First-principles data

We ran DD-r2SCANH on cristobalite-type BPO4 (I-4) (on the r2SCAN structure) and found that its calculated E$_g$^dir is 12.36 eV. We ran r2SCAN+rVV10 on rock-salt CoO and found that its calculated E$_g$^dir is 1.39 eV. When C15 YbAl$_2$ is calculated with r²SCAN, the volume per atom is 19.9 Å³ per atom. We ran r2SCAN0 on B2 ZrIr and found that its m$_{spin}$(Ir) is 0.86 μB. We ran LC-ωPBE on orthorhombic SiSe$_2$ (Ibam, orthorhombic) (at the r2SCAN+rVV10 geometry) and found that its calculated electronic band gap is 7.63 eV. As measured, SiSe2 (phase not stated) has a band gap of 2.4 eV. When AlB2-type ScB$_2$ is calculated with optB88-vdW, the elastic stiffness coefficient c$_{33}$ is 375 GPa, the elastic stiffness coefficient c$_{44}$ is 181 GPa and the elastic stiffness coefficient c$_{66}$ is 220 GPa. We ran PBE on SrBi$_2$O$_6$ (P-31m, trigonal) and found that its volume per atom is 16.6 Å³ per atom. In the lab, SrBi2O6 (P-31m) shows a volume of 15.77 Å³/atom (diffraction). When alpha-Li$_2$IrO$_3$ (C2/m, monoclinic) is calculated with vdW-DF3-opt2, the heat of formation is -1.54 eV/atom. We ran r2SCAN+rVV10 on C15 HfZn$_2$ and found that its m$_{spin}$(Hf) is 0.60 μB. We ran r²SCAN on WB4 (P63/mmc) and found that its elastic stiffness coefficient c$_{66}$ is 235 GPa. We ran revTPSS on zinc-blende ZnSe (F-43m) and found that its B$_0$ is 61 GPa. When it is measured, the bulk modulus is 62.4 GPa (zincblende). When Zr$_3$Al (Pm-3m, cubic) is calculated with HSEsol, the heat of formation is -0.30 eV/atom. We ran B3LYP on ureyite (NaCrSi$_2$O$_6$) and found that its volume per atom is 10.8 Å³ per atom. In the lab, it shows a volume of 10.47 Å³/atom (diffraction). When alpha-SnSe (Pnma) is calculated with r2SCANh, the B$_0$ is 24 GPa. When it is measured, the bulk modulus is 31.1 GPa (alpha-SnSe, GeS type, orthorhombic Pnma, synchrotron powder XRD in DAC). When orthorhombic WTe$_2$ is calculated with r2SCANh, the a is 3.499 angstrom, the b is 6.294 angstrom and the lattice parameter c is 15.130 angstrom. Experiment gives WTe2 (Pmn21) a = 3.496, b = 6.282, c = 14.073 Å (orthorhombic Td, earlier experimental lattice parameter, on the paper's own axes). When fcc Ca (Fm-3m, cubic) is calculated with AM05, the v$_L$ is 4.20 km s⁻¹, the shear sound velocity is 2.26 km s⁻¹ and the Θ$_D$ is 212 K. As measured, it has a longitudinal speed of sound of 4180 m/s (α (Cu type, fcc)), a transverse speed of sound of 2.49 km/s and a Debye temperature of 229 K (calorimetric, limit T to 0 K).